| compound | symmetry | system | functional | remark | result | observed |
|---|---|---|---|---|---|---|
| trigonal AgGaSeTe | No. 156 | - | PBE+D3(BJ) | - | density 6.033 g/cc; average nearest-neighbor distance 2.613 Å; lattice parameter a 4.177 Å; cell parameter along the c axis 27.99 Å; mean distance between the silver site and the 4 closest atoms 2.579 Å | - |
| rhombohedral CrSnO3 | No. 146 | - | GGA-PBEsol | not the ground state | density 6.596 g/cc; average nearest-neighbor distance 2.011 Å; lattice parameter a 5.389 Å; cell parameter along the c axis 13.13 Å; mean distance between the chromium site and the 6 closest atoms 1.965 Å | - |
| Sn5Ge3 | Cm | Cm order with 50% unlike pairs | r²SCAN | - | density 5.543 g/cc; average nearest-neighbor distance 2.635 Å; lattice parameter a 16.30 Å; b-axis lattice constant 4.403 Å; cell parameter along the c axis 7.630 Å; cell angle beta (conventional cell) 117.4 ° | - |
| rhombohedral Fe3Al3Te4O4 | No. 160 | - | GGA-PBE | - | density 5.432 g/cc; average nearest-neighbor distance 2.141 Å; lattice parameter a 6.905 Å; cell parameter along the c axis 18.28 Å; mean distance between the tellurium site and the 4 closest atoms 2.838 Å | - |
| GaP | - | -1.2% biaxial strain in the (001) plane | GGA-PBE | - | density 4.069 g/cc; average nearest-neighbor distance 2.372 Å; shortest bond length from P to its first coordination sphere 2.372 Å; longest P–neighbour distance in the first coordination sphere 2.372 Å; strain perpendicular to the (001) plane 1.000 % | unstrained GaP (zinc blende, F-43m): density = 4.138 g/cm³ |
| tetragonal ZnZrO2Br2 | No. 99 | - | PBE+D3(BJ) | - | density 5.400 g/cc; average nearest-neighbor distance 2.391 Å; lattice parameter a 3.625 Å; cell parameter along the c axis 8.154 Å; mean distance between the zinc site and the 4 closest atoms 2.191 Å | - |
| monoclinic Ag3In4Sn | No. 6 | - | GGA-PBEsol | - | density 8.420 g/cc; average nearest-neighbor distance 2.857 Å; lattice parameter a 5.448 Å; b-axis lattice constant 4.523 Å; cell parameter along the c axis 7.238 Å; cell angle beta (conventional cell) 94.59 ° | - |
| rhombohedral ordered Ga0.6Al0.4P | No. 160 | - | GGA-PBEsol | - | density 3.427 g/cc; average nearest-neighbor distance 2.359 Å; lattice parameter a 3.855 Å; cell parameter along the c axis 47.21 Å; mean distance between the phosphorus site and the 4 closest atoms 2.361 Å | - |
| ErTaC2 | R-3m | - | GGA-PBEsol | - | density 12.44 g/cc; average nearest-neighbor distance 2.277 Å; lattice parameter a 3.236 Å; cell parameter along the c axis 16.44 Å; mean distance between the erbium site and the 6 closest atoms 2.406 Å | - |
| hexagonal ordered ZnS0.5Se0.5 | No. 186 | - | GGA-PBEsol | - | density 4.825 g/cc; average nearest-neighbor distance 2.353 Å; lattice parameter a 3.885 Å; cell parameter along the c axis 12.73 Å; mean distance between the zinc site and the 4 closest atoms 2.383 Å | - |
| zinc blende ZnS | No. 216 | - | LDA | - | density 4.331 g/cc; average nearest-neighbor distance 2.298 Å; lattice parameter a 5.307 Å; mean distance between the sulfur site and the 4 closest atoms 2.298 Å | density = 4.087 g/cm³ (cubic, 298 K), a = 5.41 Å (quoted from Landolt-Börnstein) |
| GaAlAs2 | P3m1 | - | GGA-PBEsol | - | density 4.485 g/cc; average nearest-neighbor distance 2.454 Å; lattice parameter a 4.001 Å; cell parameter along the c axis 6.586 Å; mean distance between the arsenic site and the 4 closest atoms 2.457 Å | - |
| hexagonal Si3Sb4 | No. 173 | - | GGA-PBEsol | - | density 4.311 g/cc; average nearest-neighbor distance 2.625 Å; lattice parameter a 10.90 Å; cell parameter along the c axis 4.280 Å; minimum pair distance r_min around Si sites 2.624 Å | - |
| monoclinic In4Al2Sb2PN3 | No. 6 | - | GGA-PBEsol | - | density 5.645 g/cc; average nearest-neighbor distance 2.228 Å; lattice parameter a 6.207 Å; b-axis lattice constant 3.405 Å; cell parameter along the c axis 11.69 Å; cell angle beta (conventional cell) 98.77 ° | - |
| MAB phase Mo2AlB2 | No. 65 | - | GGA-PBEsol | - | density 7.304 g/cc; average nearest-neighbor distance 2.123 Å; lattice parameter a 3.058 Å; b-axis lattice constant 11.47 Å; cell parameter along the c axis 3.118 Å; mean distance between the molybdenum site and the 6 closest atoms 2.307 Å | a = 3.08, b = 11.57, c = 3.149 Å (powder XRD, on the paper's own axes) |
| tetragonal Li4Hf2SiGeO10 | No. 115 | - | GGA-PBEsol | - | density 5.434 g/cc; average nearest-neighbor distance 1.829 Å; lattice parameter a 6.827 Å; cell parameter along the c axis 4.233 Å; average first-shell bond length around the Hf site 1.918 Å | - |